Calculated properties

r²SCAN run on Rb2TeCl2Br4 (space group I4/m), Al substituting for Te, 1 in 4 (remark: doubtful) finished: substitution energy = -2.7 eV
HSE run on La2ZnPtO6 (space group R-3), (11-20) surface, 5.7 Å film finished: average nearest-neighbor distance = 2.040 Å, height difference between the highest and lowest nuclei in the film = 5.054 Å, closest atom–atom distance = 1.926 Å
DFT-LDA run on IrRh2NiAl4 (space group R-3m), neutral Ni-on-Ir antisite, 32-atom cell finished: DOS within ~0.4 eV of EF = 0.489 states/eV per atom
MACE-MPA-0 (machine-learned potential) run on D03-ordered Fe3Al, scandium dopant on an aluminum site (ScAl), 1 in every 8 substituted finished: substitution energy = 1.1 eV
WC run on V2O3 (space group R-3), titanium dopant on a vanadium site (Ti_V) (site 2 of 3), dopant: Ti, 25% finished: DOS within ~0.4 eV of EF = 0.723 states/eV per atom, DOS spin polarization near EF = 29.94 %, total spin magnetic moment of the cell = 2.479 Bohr magnetons, largest atomic spin magnetic moment = 1.181 Bohr magnetons
GFN1-xTB (tight binding) run on TiS3 (space group P21/m) (remark: doubtful) finished: calculated largest gap near EF = 0.614 eV, calculated gap between the highest occupied and lowest unoccupied levels = 0.614 eV [experiment: band gap 0.9 eV (77 K, photocurrent spectroscopy)]
GGA-PBEsol run on InAl5N5P (space group Cm), neutral interstitial lithium atom (Li_i), 36-atom host supercell finished: DOS within ~0.4 eV of EF = 0.107 states/eV per atom
GGA-PBEsol run on RuRh2Co (space group P4/mmm) finished: longitudinal wave velocity of the polycrystalline aggregate = 6.518 km s⁻¹, transverse elastic wave velocity in the polycrystal = 3.778 km s⁻¹, Debye temperature derived from elastic moduli = 533.9 K
r²SCAN run on TaW3Mo4 (space group Immm), (010) face, film thickness 4.5 Å finished: DOS within ~0.2 eV of EF = 0.938 states/eV per atom
SCAN+rVV10 run on HfZr2Ag (space group P4/mmm), (110) face, film thickness 11.1 Å finished: workfunction = 3.9 eV
r²SCAN run on Mg3Ag2Al7 (space group R-3m), neutral magnesium vacancy (VMg) (20-fold site), 48-atom host supercell finished: average displacement of first-nearest-neighbor atoms away from the defect site = 0.003 Å, max. displacement of host atoms = 0.027 Å
r²SCAN run on ScNi2Zn (space group P4/mmm), neutral zinc-on-nickel antisite (ZnNi), 32-atom host supercell, chemical potentials taken from the elemental phases finished: defect formation enthalpy ΔHf = 0.6 eV
AM05 run on YScO3 (space group Imma), barium dopant on an yttrium site (BaY), dopant: Ba, 25% finished: calculated largest gap near EF = 3.673 eV, calculated gap between the highest occupied and lowest unoccupied levels = 0.000 eV [experiment: YScO3 (amorphous): band gap 6.0 eV (film)]
HSE run on Y6C2PS3 (space group C2/m) finished: calculated energy gap = 0.0 eV
r²SCAN run on TaSn3S8 (space group C2/m), two-dimensional (2D) nanosheet, 1-layer finished: DOS within ~0.2 eV of EF = 0.140 states/eV per atom
HISS run on Ti2Ge (space group I4/mmm), (001) face, film thickness 7.1 Å finished: DOS within ~0.2 eV of EF = 0.759 states/eV per atom